DFT results

| compound | space group | functional | mean atomic volume [Å³/atom] | experimental value |
|---|---|---|---|---|
| HgPo | P3₁21, No. 152 | PET-MAD-S 1.6 (machine-learned potential) | 34.4 | HgPo (Fm-3m): volume = 30.52 Å³/atom (diffraction) |